Computed values

In experiments on LiMgN (alloy, Fm-3m), the band gap is 3.2 eV (photoacoustic spectroscopy). At the r2SCAN+rVV10 level, lithium magnesium nitride (LiMgN) (space group Fddd) shows a theoretical least direct gap of 2.96 eV.

According to PBE, B2 HfRu(210) surface (space group Pm-3m) has a work function of 3.82 eV.